Simulation summary

Within PET-OMat-S (machine-learned potential), RuAu3 (Pm-3m) (remark: without LO-TO splitting) is found to have a highest Γ-point phonon frequency of 154 cm-1.

Y2LiSi2 (P4/mbm) was studied in DFT (r2SCAN), where its density ρ equals 3.714 g cm⁻³, its mean nearest-neighbour (NN) spacing equals 2.703 Å, its a-axis lattice constant equals 7.158 Å, its c lattice constant equals 4.205 Å and its average distance from the Li site to its 4 nearest neighbors equals 2.864 Å. As measured, it has a = 7.105, c = 4.144 Å.

Within PET-OMat-S (machine-learned potential), MgLaPt2P2 (P-3m1) is found to have a C44 of 17.70 GPa, a νH of 0.395, a polycrystalline P-wave velocity of 3.911 km s⁻¹, a transverse wave speed cT in a polycrystalline solid of 1.633 km s⁻¹ and a Debye temperature from elastic constants of 206.0 K.

LaTlSe2 (R-3m) was studied in hybrid DFT (HSE06), where its minimum optical phonon frequency ω_min at the Γ point (imaginary modes negative) equals 38.87 cm-1.

TiMo2Pt (F-43m) was studied in MACE-MPA-0 (machine-learned potential) (remark: without LO-TO splitting), where its highest Γ-point phonon frequency equals 201 cm-1.

InSbO4 (I41/amd) was studied in DFT (PBEsol), where its G_Hill equals 28.43 GPa, its VRH Young's modulus equals 79.94 GPa, its C11 equals 207.6 GPa, its C12 equals 79.42 GPa and its C13 equals 110.7 GPa.

Within DFT (PBEsol), BeGaAlSe4 (I-4) (remark: without LO-TO splitting) is found to have a highest Γ-point phonon frequency of 491 cm-1.

NaYW2O8 (I-4) was studied in DFT (LDA), where its theoretical bandgap energy equals 3.85 eV.

Within hybrid DFT (HSE06), Hf2NbN2 (R-3m) is found to have a theoretical bandgap energy of 0.00 eV.

delta-Sb2Te (-0.8% [1-100] uniaxial strain) was studied in DFT (LDA), where its cell volume per atom equals 30.2 Å³/atom.

Within evGW0@r2SCAN, In2Ga2AlSb5 (Imm2) is found to have a theoretical bandgap energy of 0.97 eV.

Ni2In-type CaF2 (P63/mmc) was studied in DFT (PBEsol), where its cell volume per atom equals 12.0 Å³/atom. Experimentally, CaF2 (Fm-3m) has a volume of 13.59 Å³/atom (298 K, diffraction).

LiNa2BiCl6 (R3) was studied in DFT (PBEsol), where its cell volume per atom equals 24.8 Å³/atom.

Mn2CoGa (F-43m) ((001) biaxial strain, ε∥ = +3.6%, ε⊥ = 0) was studied in mBEEF, where its total magnetic moment per atom equals 2.06 μB/atom. In the lab, unstrained Mn2CoGa (F-43m) shows a saturation moment per atom of 0.495 μB (polycrystal, 5 K, SQUID).

Mg2SrS3 (P-3m1) was studied in DFT (LDA), where its mh* (harmonic average over directions) equals 0.451 mₑ, its G_Hill equals 43.61 GPa, its VRH Young's modulus equals 109.1 GPa, its C11 equals 124.1 GPa and its C12 equals 45.62 GPa.

ScRhTe (F-43m) (+1.5% biaxial strain in the (001) plane) was studied in hybrid DFT (HSE06), where its theoretical Eg (direct) equals 0.886 eV, its elastic strain energy equals 5.535 meV atom⁻¹ and its average of the two in-plane principal stresses (tension taken as positive) equals 2.860 GPa.

Within DFT (r2SCAN), Ca2AgO6I (R3) (+1.5% [1-100] uniaxial strain) is found to have a long-wavelength refractive index n∞ averaged over polarisation directions of 1.940.

GaAl2PAs2 (I-4m2) was studied in DFT (r2SCAN) (remark: doubtful: two programs disagree under PBEsol), where its minimum optical phonon frequency ω_min at the Γ point (imaginary modes negative) equals 93.85 cm-1.

Hf2Sn (I4/mmm) was studied in DFT (r2SCAN), where its density ρ equals 12.15 g cm⁻³, its mean nearest-neighbour (NN) spacing equals 3.039 Å, its a-axis lattice constant equals 3.663 Å, its c lattice constant equals 9.688 Å and its average distance from the Hf site to its 14 nearest neighbors equals 3.254 Å.

Within EAM (force field), TiTaCu (P4/nmm) (at 9 GPa) is found to have a cell volume per atom of 15.1 Å³/atom.

Within DFT (r2SCAN), Mo3In (Pm-3n) is found to have an enthalpy of formation of 0.13 eV per atom.

GaVO4 (F-43m) was studied in LAK (remark: doubtful), where its mh* (harmonic average over directions) equals 2.911 mₑ.

ScIn2AlN4 (Cmmm) (-2% [001] uniaxial strain) was studied in DFT (LDA), where its elastic strain energy equals 5.076 meV atom⁻¹ and its uniaxial stress (tension positive) equals -7.287 GPa.

Within DFT (r2SCAN), Pt2CuAl2 (P3m1) is found to have an e-ph resistivity at room temperature (I ∥ ab) of 11.59 μΩ·cm, a c-axis electron-phonon resistivity at room temperature of 30.04 μΩ·cm, an e-ph coupling constant of 0.540 and a mean free path of electrons at room temperature of 7.412 nm.

Within DFT (PBEsol), SnPbSi2 (R3m) is found to have a theoretical bandgap energy of 0.00 eV.

Within PET-OMAD-S+D3(BJ) (machine-learned potential), NaLiZnSeS (Cm) is found to have a transverse wave speed cT in a polycrystalline solid of 2.657 km s⁻¹ and a Debye temperature from elastic constants of 334.0 K.

Within DFT (r2SCAN), CaPbO3 (C2/m) is found to have a density ρ of 6.417 g cm⁻³, a mean nearest-neighbour (NN) spacing of 2.152 Å, an a-axis lattice constant of 12.55 Å, a lattice constant b of 3.770 Å, a c lattice constant of 6.486 Å and a lattice parameter β (conventional cell) of 95.07 degrees.

RbKBr2F2 (Cmcm) (-1.5% biaxial strain parallel to (100)) was studied in DFT (r2SCAN), where its elastic strain energy equals 2.159 meV atom⁻¹ and its average of the two in-plane principal stresses (tension taken as positive) equals -0.946 GPa.

Na3VS2Se2 (Cmm2) was studied in DFT (r2SCAN) (remark: doubtful), where its mh* (harmonic average over directions) equals 4.325 mₑ.

Within MS-B86bl, AuCu4InSn2 (Pmm2) is found to have a N(E) within ~0.4 eV of EF of 0.411 states/eV per atom.

Within DFT (PBEsol), ZrGe (Cmcm) is found to have a N(E) within ~0.2 eV of EF of 0.328 states/eV per atom.

Ga2S2Te (I41md) (uniaxially strained by +3% along [100], zero transverse strain) was studied in DFT (PBEsol), where its minimum optical phonon frequency ω_min at the Γ point (imaginary modes negative) equals 43.12 cm-1, its orientationally averaged electronic relative permittivity εr,∞ equals 6.639 and its long-wavelength refractive index n∞ averaged over polarisation directions equals 2.576.